{"compound": "HfZr3O8", "space_group": "P-4m2", "method": "GGA-PBE", "average volume per atom [Å³ per atom]": 11.5}
{"compound": "ZrSn3S8", "space_group": "#10", "method": "LDA", "average volume per atom [Å³ per atom]": 21.6}
{"compound": "Cd6ZnHgSe8", "space_group": "P1", "method": "Stillinger-Weber (force field)", "average volume per atom [Å³ per atom]": 27.1}
{"compound": "YAlO3 (yttrium orthoaluminate)", "space_group": "#167", "method": "GGA-PBEsol", "average volume per atom [Å³ per atom]": 10.1, "measured": "YAlO3 (P63/mmc): volume 12.34 Å³/atom (diffraction)"}
{"compound": "Ge2Sc3BiSe4Te4", "space_group": "Pmm2", "method": "GGA-PBE", "average volume per atom [Å³ per atom]": 28.3}
{"compound": "Ti4V4Mn4FeCo3", "space_group": "#107", "method": "GGA-PBEsol", "average volume per atom [Å³ per atom]": 12.0}
{"compound": "Sn3PtS8", "space_group": "#166", "method": "PET-OMat-S (machine-learned potential)", "average volume per atom [Å³ per atom]": 23.7}
{"compound": "CoNiSi4", "space_group": "#166", "method": "GGA-PBEsol", "average volume per atom [Å³ per atom]": 12.6}
{"compound": "Cd2SeTe", "space_group": "R3m", "method": "MACE-MPA-0+D3(BJ) (machine-learned potential)", "average volume per atom [Å³ per atom]": 31.9}
{"compound": "Fe3Co2Ni", "space_group": "#123", "method": "EAM (force field)", "average volume per atom [Å³ per atom]": 11.4}
{"compound": "MgZnCd8Se10", "space_group": "Pm", "method": "LDA", "average volume per atom [Å³ per atom]": 26.2}
{"compound": "Hf3ZrN4", "space_group": "#221", "method": "revTPSS", "average volume per atom [Å³ per atom]": 11.6}
{"compound": "TiNbMo2", "space_group": "Imm2", "method": "LDA", "average volume per atom [Å³ per atom]": 15.7}
{"compound": "Bi2AlGaO6", "space_group": "#146", "method": "SevenNet-l3i5+D3(BJ) (machine-learned potential)", "average volume per atom [Å³ per atom]": 11.5}
{"compound": "HfZrSi4", "space_group": "Pmma", "method": "MACE-MPA-0 (machine-learned potential)", "average volume per atom [Å³ per atom]": 16.4}
{"compound": "CoC2N2S2", "space_group": "C2/m", "method": "LDA", "average volume per atom [Å³ per atom]": 13.8, "measured": "volume 16.72 Å³/atom (300 K, diffraction)"}